formula & space group & system & theory & remark & cell volume per atom [Å³ per atom] & lab value \\
\hline
orthorhombic TaWMo$_2$S$_8$ & Pmm2, No. 25 & +3.6% uniaxial strain along [100] & GFN1-xTB (tight binding) & - & 17.6 & - \\
monoclinic NaLiVO$_2$ & Cm, No. 8 & +0.75% uniaxial strain along [010] & MACE-MPA-0 (machine-learned potential) & - & 13.8 & - \\
trigonal ordered Sc$_{0.5}$Al$_{0.25}$Ga$_{0.25}$N & P3m1, No. 156 & -1.2% uniaxial strain along [1-100] & PET-OMat-S (machine-learned potential) & - & 12.9 & - \\
cubic zirconium nitride & - & - & PBE & - & 12.1 & volume 11.99 Å³/atom (diffraction) \\
A15 V$_3$Pb & Pm$\bar{3}$n, No. 223 & - & r²SCAN & - & 15.5 & volume 15.04 Å³/atom (diffraction) \\
Ti7CN6 & R-3m & -2.4% uniaxial strain along [1-100] & PBEsol & - & 9.3 & - \\
cubic LiAgTe & F$\bar{4}$3m, No. 216 & - & PBEsol & - & 22.9 & - \\
orthorhombic TiTaMo$_4$ & Amm2, No. 38 & +2.4% uniaxial strain along [001] & PBE & - & 16.3 & - \\
cubic PbSi$_5$N$_8$ & F$\bar{4}$3m, No. 216 & - & PBEsol & - & 9.3 & - \\
RbI & P63/mmc & at 1 GPa, started as P63/mmc & PBEsol & - & 45.0 & RbI (Fm-3m) at ambient pressure: volume 49.21 Å³/atom (diffraction) \\
TiTaSi2 & P-6m2 & -3.6% biaxial strain in the (010) plane & LDA & - & 14.9 & - \\
Ag2PbSnS4 & C2/m & -1.6% uniaxial strain along [100] & PET-MAD-S 1.6 (machine-learned potential) & - & 21.2 & - \\
Mn6Ga2CN & P4/mmm & -2.25% uniaxial strain along [001] & PBE & - & 10.7 & - \\
tetragonal sodium zinc antimonide (NaZnSb) & P4/nmm, No. 129 & - & PBEsol & - & 23.8 & volume 24.61 Å³/atom (diffraction) \\
PbF2 & Fm-3m & - & PBE & - & 18.0 & volume 18.02 Å³/atom (diffraction) \\
K2Hg2BiSb & P-6m2 & at 3 GPa & PBEsol & - & 30.1 & - \\
monoclinic Ag$_5$CuSn$_2$ & Pm, No. 6 & +1% uniaxial strain along [001] & MACE-MPA-0 (machine-learned potential) & - & 18.7 & - \\
orthorhombic ordered In$_{0.5}$Al$_{0.5}$P$_{0.75}$Sb$_{0.25}$ & Amm2, No. 38 & - & PBEsol & - & 24.8 & - \\
MgZn2O3 & Cm & -1% biaxial strain in the (010) plane & MACE-MPA-0+D3(BJ) (machine-learned potential) & - & 11.9 & - \\
hexagonal AuAgCo$_2$In$_2$ & P$\bar{6}$m2, No. 187 & - & PBE & not the ground state & 17.3 & - \\
hexagonal MoCrC$_2$ & P6$_3$/mmc, No. 194 & +1% biaxial strain in the (0001) plane & PBEsol & - & 9.3 & - \\
cubic sodium hexafluoroantimonate (NaSbF$_6$) & Fm$\bar{3}$m, No. 225 & +0.8% uniaxial strain along [110] & PBEsol & - & 18.7 & unstrained NaSbF6 (Fm-3m): volume 17.13 Å³/atom (diffraction) \\
trigonal CaMg$_2$Sb$_2$ & P$\bar{3}$m1, No. 164 & - & r²SCAN & - & 28.5 & volume 28.51 Å³/atom (diffraction) \\
orthorhombic AuCu$_3$Sn$_4$ & Pmma, No. 51 & -2% biaxial strain in the (001) plane & r²SCAN & - & 19.5 & - \\
rhombohedral Ta$_3$Mo$_3$Co$_7$ & R3m, No. 160 & - & MACE-MPA-0 (machine-learned potential) & - & 13.1 & - \\
InGaO3 & R-3 & +2% biaxial strain in the (0001) plane & PBE & - & 11.9 & unstrained InGaO3 (P63/mmc): volume 11.42 Å³/atom (diffraction) \\
trigonal ordered Ga$_{0.5}$Al$_{0.5}$As & P3m1, No. 156 & P3m1 order with 17% unlike pairs & PBEsol & - & 22.8 & - \\
CdHgSe2 & P-4m2 & -0.5% biaxial strain in the (001) plane & revPBE & - & 31.4 & - \\
rhombohedral ordered KCl$_{0.75}$Br$_{0.25}$ & R$\bar{3}$m, No. 166 & +1% biaxial strain in the (0001) plane & PBEsol & - & 31.8 & - \\
orthorhombic ordered Sn$_{0.5}$Si$_{0.5}$O$_2$ & Cmmm, No. 65 & -2% biaxial strain in the (001) plane & SevenNet-l3i5 (machine-learned potential) & - & 9.9 & - \\
tetragonal NaTi$_2$CAs & P4mm, No. 99 & - & MACE-MPA-0 (machine-learned potential) & - & 19.9 & - \\
orthorhombic IrMoO$_4$ & Cmmm, No. 65 & at 10 GPa & PBE & not the ground state & 10.8 & - \\